Compound; Symmetry; System; experimental value; Theory; Remark; Result
Tl2MgZnH6; Fm-3m, No. 225; ε_biax = +2.4% in the (110) plane; -; PBEsol; doubtful; reciprocal of the direction-averaged inverse hole effective mass 0.489 mₑ
YGa3; Pm-3m; on the lattice of YAl3; -; PET-OMat-S (machine-learned potential); -; "Voigt–Reuss–Hill shear modulus 34.74 GPa; isotropic Young's modulus in the Voigt–Reuss–Hill (VRH) scheme 88.41 GPa; C11 113.3 GPa; C12 40.49 GPa; C44 33.65 GPa; polycrystalline Poisson's ratio ν (Hill average) 0.273"
ScNbC2; R-3m, No. 166; ε_biax = +1% in the (0001) plane; -; PBE; -; "unit-cell parameter a 3.234 Å; lattice parameter c 15.82 Å; mass density 5.625 g/cc; mean nearest-neighbour distance 2.265 Å; minimum first-shell distance around C 2.244 Å; maximum first-shell bond length around carbon 2.330 Å"
anti-K2NiF4-type Ca4As2O; -; -; -; PBE+D3+SOC; -; calculated E_g^dir 1.434 eV
AgAl3; Cmmm, No. 65; +0.8% axial strain in the [010] direction; -; PBE; -; mean atomic volume 16.9 Å3/atom
EuGe2; P6/mmm, No. 191; -; -; PBEsol; -; "mean carrier speed at the Fermi energy 3.486 10⁵ m/s; maximum local spin moment 6.642 Bohr magnetons"
LaCrTeO6; P-31m; -; -; MACE-MPA-0 (machine-learned potential); -; "Voigt–Reuss–Hill shear modulus 25.72 GPa; isotropic Young's modulus in the Voigt–Reuss–Hill (VRH) scheme 68.95 GPa; highest Gamma-point phonon wavenumber of the calculated cell 597.4 cm⁻¹; ΔE vs. P-31c order 255.2 meV/atom; polycrystalline Poisson's ratio ν (Hill average) 0.340; v_L (polycrystal) 4.483 km s⁻¹"
MoN; P63/mmc, No. 194; -; MoN (hexagonal): density = 9.18 g/cm³ (theoretical (full) density); PBE; -; "unit-cell parameter a 2.859 Å; lattice parameter c 11.40 Å; mass density 9.049 g/cc; mean nearest-neighbour distance 2.165 Å; minimum first-shell distance around Mo 2.149 Å; maximum first-shell bond length around molybdenum 2.213 Å"
K2AuYCl6; Fm-3m, No. 225; -; -; PBEsol; -; mean atomic volume 28.9 Å3/atom
Sc8YInN10; P-1, No. 2; -; -; HSE06; -; calculated VBM–CBM gap 1.47 eV
WMoO6; Amm2, No. 38; ε_biax = +1.5% in the (001) plane; -; rev-vdW-DF2; -; mean atomic volume 12.9 Å3/atom
CuO; P42/mmc, No. 131; +2.4% axial strain in the [001] direction; -; PBEsol; -; "DOS within ~0.2 eV of E_F 0.566 states/eV per atom; mean carrier speed at the Fermi energy 2.941 10⁵ m/s"
FeCo3; Pm-3m; -; -; revPBE; -; "N(E_F) 0.952 states/eV per atom; mean carrier speed at the Fermi energy 3.338 10⁵ m/s; spin polarization near E_F -67.68 %; maximum local spin moment 2.677 Bohr magnetons"
WMoSSe3; P3m1, No. 156; -; -; PBE+D3(BJ); -; CBM effective mass 0.59 mₑ
TiN; -; ε_biax = +1.5% in the (001) plane; -; PBE; -; frequency of the lowest Γ-point optical mode (negative values denote imaginary frequencies) 460.8 cm⁻¹
NaGe3; Pm-3m, No. 221; -; -; rSCAN; -; mean atomic volume 19.2 Å3/atom
Zn2SiO4; I-42d, No. 122; +4.5% [110]/[001] shear strain; -; MACE-MPA-0+D3(BJ) (machine-learned potential); -; "strain-induced change in total energy 4.725 meV/atom; τ 2.895 GPa"
ScF3; P-3m1, No. 164; under 12 GPa pressure; ScF3 (Pm-3m) at ambient pressure: volume = 16.15 Å³/atom (300 K, diffraction); PET-MAD-S 1.6 (machine-learned potential); -; mean atomic volume 10.9 Å3/atom
ZrHf3Si4; Pmm2, No. 25; cell parameters taken from ZrTa3Si4; -; PBEsol; -; "mean nearest-neighbour distance 2.607 Å; average Hf-site bond length (10 nearest neighbors) 2.807 Å"
ZnCd3S4; P-43m, No. 215; P-42m-type ordering; -; PBE; -; "unit-cell parameter a 5.808 Å; mass density 4.500 g/cc; mean nearest-neighbour distance 2.449 Å"
Ga2Al2PSb3; Pm, No. 6; ε_biax = +1.5% in the (001) plane; -; PBEsol; -; "unit-cell parameter a 7.035 Å; b 4.274 Å; lattice parameter c 7.226 Å; mass density 4.506 g/cc; mean nearest-neighbour distance 2.533 Å; minimum first-shell distance around Ga 2.400 Å"
AlInGa4P4As2; Cm, No. 8; ε_biax = -2% in the (100) plane; -; MACE-MPA-0 (machine-learned potential); -; mean atomic volume 22.0 Å3/atom
ScFeO3; Cc, No. 9; -; -; PBE+U; -; mean atomic volume 11.4 Å3/atom
ScAlN2; P3m1, No. 156; cell parameters taken from GaAlN2; -; HSE06; -; calculated VBM–CBM gap 4.11 eV
CsCu2Br3; Cmcm; -; -; MACE-MPA-0 (machine-learned potential); -; formation energy per atom -0.93 eV atom⁻¹
rhombohedral perovskite CsGeCl3; -; +1.5% axial strain in the [1-100] direction; -; HSE06@PBE; -; calculated VBM–CBM gap 2.83 eV
Mg2Pb3S4Se; Imm2; +2% biaxial strain in the (001) plane; -; rev-vdW-DF2; -; CBM effective mass 0.24 mₑ
Co3PtNi4Si4; Pm, No. 6; -; -; SevenNet-0 (machine-learned potential); -; frequency of the lowest Γ-point optical mode (negative values denote imaginary frequencies) 73.57 cm⁻¹
GaAlB2N4; P-6m2; at 4 GPa; -; LDA; -; CBM effective mass 0.58 mₑ
MnMgOS; Cm; -; -; PBE; -; CBM effective mass 0.29 mₑ
In2GaAlN4; P3m1, No. 156; -; -; HSE06@PBE; -; calculated VBM–CBM gap 1.54 eV
PtNi3Si4; Pmc21; -3% biaxial strain in the (001) plane; -; PET-MAD-S 1.6 (machine-learned potential); -; "strain-induced change in total energy 16.55 meV/atom; average of the two in-plane principal stresses (tension taken as positive) -7.102 GPa"